With DFT (PBE), we obtain for a neutral tungsten vacancy defect (VW) in ordered W0.5Mo0.5Si2 (P2_1/m, monoclinic) (24-atom cell) a density of states N(E) averaged over approximately EF ± 0.4 eV of 0.118 states/eV per atom.
Calculations on Al8CoCuPtRh (Cmmm, orthorhombic) with WC yield a density of states N(E) averaged over approximately EF ± 0.4 eV of 0.421 states/eV per atom.
Calculations on a substitutional gold impurity at the silver site (AuAg) in B11 AgZr (1 in 16) with optB86b-vdW yield a density of states N(E) averaged over approximately EF ± 0.4 eV of 0.564 states/eV per atom.
With RPBE, we obtain for beta-Co a density of states N(E) averaged over approximately EF ± 0.4 eV of 1.109 states/eV per atom, an electron spin polarization in an energy window around EF of -67.34 % and a largest local spin magnetic moment μ_spin of 1.633 Bohr magnetons. Experiment gives Co (cubic close-packed (fcc), nanocrystalline, Fm-3m) an ordered moment of 1.8 μB (film, 21.6 nm, for Co, 300 K, SQUID magnetometry).